Simulation summary

Sc<sub>2</sub>Ge<sub>2</sub>S<sub>5</sub> in P-3m1; GLLB-SC; electron effective mass m*: 0.41 m₀
MgS in F-43m; r²SCAN; V/N: 22.6 Å3/atom [observed: MgS (Fm-3m): volume 17.61 Å³/atom (diffraction)]
CoPt<sub>3</sub>GeSi<sub>3</sub> in Pm, (010)-plane biaxial strain: +2%, cell clamped out of plane; SevenNet-0 (machine-learned potential); strain-induced change in total energy: 13.12 meV/atom; mean biaxial stress (tension positive): 6.825 GPa
Na<sub>4</sub>TeO<sub>5</sub> in P-1; PBEsol (remark: doubtful); directional harmonic mean hole mass ⟨1/m<sub>h</sub>*⟩⁻¹: 7.468 m₀